Task: estimate the PBEsol+DMFT result for a two-dimensional crystal of monoclinic MnAsS₄ (C2/m) (2-layer).
Answer: largest long-lived d-shell local moment in the paramagnetic state 2.418 Bohr magnetons and largest equal-time local magnetic moment of any d shell 2.811 Bohr magnetons

Task: estimate the r2SCAN+D3(BJ) result for monoclinic Sc₄Se₃S₃ (C2/m).
Answer: directionally averaged hole effective mass (harmonic mean) 0.869 m₀

Q: What does PBEsol give for hexagonal Ni₂Sn₃ (P6₃/mmc)?
A: The incompressibility is 109 GPa.

Experiment gives Sb2Te3 (rhombohedral, R-3m) a highest zone-centre phonon of 165 cm⁻¹ (Raman spectroscopy).
Q: What does PBEsol give for orthorhombic Sb₂Te₃ (Fdd2) (remark: without LO-TO splitting)?
A: The highest-frequency Γ mode without LO–TO splitting is 160 cm^-1.